DFT results

Crystal & Space group & System & Functional & Remark & Result & expt. \\
\hline
ordered NaCuSe₀.₅Te₀.₅ & P4mm, No. 99 & - & r²SCAN & - & cell length a 4.216 Å; unit-cell edge length c 6.964 Å; density ρ 5.093 g/cc; average nearest-neighbor distance ⟨d_NN⟩ 2.733 Å & - \\
ordered Na₀.₅Li₀.₅BiHf₂O₆ & Pm, No. 6 & - & MACE-MPA-0 (machine-learned potential) & - & V/N 13.2 Å³ per atom & - \\
Sr2HfPbO6 & Amm2 & on the lattice of Sr2HfTiO6 & GGA-PBEsol & - & electron band mass 0.29 m0 & - \\
CuAuZn₂Ge₂ & R3m, No. 160 & -1% [0001] uniaxial strain & GGA-PBEsol & - & mean transverse strain ε_trans 0.392 % & - \\
Si₂O₃H₂ & R3̄, No. 148 & - & rev-vdW-DF2 & - & calculated smallest valence-to-conduction band gap at the same k-point 6.227 eV & - \\
spinel MgGa2O4 & Fd-3m & - & GGA-PBE & - & hole effective mass m_h* harmonically averaged over directions 1.486 m0 & - \\
FeCo₂Ni & C2/m, No. 12 & +3% [010] uniaxial strain, lateral dimensions fixed & PET-OMat-S (machine-learned potential) & - & strain energy per atom 8.924 meV per atom; uniaxial stress (+ tensile, − compressive) 8.220 GPa & - \\
siderite (FeCO₃) & R3̄c, No. 167 & biaxially strained by -1.6% in the (0001) plane & SevenNet-l3i5 (machine-learned potential) & - & strain energy per atom 3.770 meV per atom; average in-plane stress (tensile positive) -3.743 GPa & - \\
ordered AlTe₀.₅S₀.₅ & Fmmm, No. 69 & - & LDA & - & V/N 23.4 Å³ per atom & - \\
Mn₂P & P6̄2m, No. 189 & spin-restricted & WC & doubtful: it includes the strain energy of another functional's geometry & energy relative to the FM-initialized state 81.52 meV per Mn atom & - \\
AuAg3In2 & P-6m2 & - & GGA-PBEsol & - & V/N 18.5 Å³ per atom & - \\
InGa3O6 & R3 & on the lattice of Al3InO6 & GGA-PBE & - & electron band mass 0.24 m0 & - \\
TiSi & P6₃/mmc, No. 194 & - & LDA & - & avg. Fermi velocity v_F 2.984 10⁵ m/s; E − E(Pnma) 448.6 meV per atom & - \\
ordered AlSe₀.₅S₀.₅ & Pmn2₁, No. 31 & -0.5% [001] uniaxial strain & HSE06@PBE & - & calculated band-gap energy 2.42 eV & - \\
Cs2NaCuO2 & C2/m & - & GGA-PBEsol & - & Voigt–Reuss–Hill shear modulus 4.70 GPa; aggregate Young's modulus Y (VRH) 12.33 GPa; Poisson's ratio ν_H in the Hill approximation 0.312; polycrystalline longitudinal sound velocity 2.186 km/s; transverse elastic wave velocity in the polycrystal 1.143 km/s & - \\
Li₂CuCl₃ & P3̄m1, No. 164 & at a pressure of 9 GPa & WC & - & V/N 14.2 Å³ per atom & - \\
Sn3GeO8 & Immm & - & r²SCAN & - & electron band mass 0.22 m0 & - \\
NaLaRu2O6 & I-42m & +1.6% biaxial strain in the (001) plane, other dimensions held & GGA-PBE & - & average nearest-neighbor distance ⟨d_NN⟩ 2.106 Å; d_min(O–first shell) 1.995 Å; longest center-to-vertex distance in the O coordination polyhedron 2.016 Å & - \\
ordered SnS₀.₅Se₁.₅ & P3̄m1, No. 164 & at a pressure of 0.5 GPa & r²SCAN+D3(BJ) & - & electron band mass 0.34 m0 & - \\
wurtzite CuI & P6₃mc, No. 186 & - & GFN1-xTB (tight binding) & - & calculated band-gap energy 2.70 eV & CuI (F-43m): band gap = 2.95 eV \\
CaLa2ZrO6 & P21/c & - & SevenNet-0+D3(BJ) (machine-learned potential) & - & ΔE_f -3.42 eV per atom & - \\
YAlTaNbO₈ & P2, No. 3 & - & r²SCAN & - & V/N 11.5 Å³ per atom & - \\
GaScO₃ & R3c, No. 161 & -0.8% [112̄0] uniaxial strain & PET-OMAD-S (machine-learned potential) & - & strain energy per atom 0.424 meV per atom; uniaxial stress (+ tensile, − compressive) -1.604 GPa & - \\
Cs₆OCl₄ & R3̄c, No. 167 & - & HSE06@PBE & - & calculated band-gap energy 3.67 eV & - \\
TiTaNb₅Ru₇ & Amm2, No. 38 & - & PET-OMat-S (machine-learned potential) & - & V/N 15.9 Å³ per atom & - \\
ordered Sn₀.₂₅Si₀.₇₅O₂ & P2/m, No. 10 & - & r²SCAN & - & calculated band-gap energy 3.91 eV & - \\
MgLa2SiO6 & P4/mmm & - & LAK & - & calculated smallest valence-to-conduction band gap at the same k-point 3.861 eV & - \\
ordered Si₂.₅Ge₀.₅P₄ & Cc, No. 9 & - & HSE06@PBE & - & calculated smallest valence-to-conduction band gap at the same k-point 1.166 eV & - \\
In₃P₂As & P3m1, No. 156 & - & GFN1-xTB (tight binding) & - & V/N 27.0 Å³ per atom & - \\
PbCaSn₂O₆ & P4/mmm, No. 123 & at a pressure of 4 GPa & GGA-PBE & - & volumetric strain -2.538 % & - \\
BaSi & Cmcm, No. 63 & - & GGA-PBE & - & density ρ 4.307 g/cc; average nearest-neighbor distance ⟨d_NN⟩ 2.959 Å; cell length a 5.043 Å; cell parameter along the b axis 12.19 Å; unit-cell edge length c 4.149 Å; average distance from the Ba site to its 15 nearest neighbors 3.835 Å & density = 4.433 g/cm³ (X-ray), a = 5.028, b = 11.929, c = 4.131 Å (diffraction, on the paper's own axes) \\
ordered Ta₀.₅Nb₀.₅B & Amm2, No. 38 & +2% [100] uniaxial strain & PET-MAD-S 1.6 (machine-learned potential) & - & strain energy per atom 6.018 meV per atom; uniaxial stress (+ tensile, − compressive) 8.405 GPa & - \\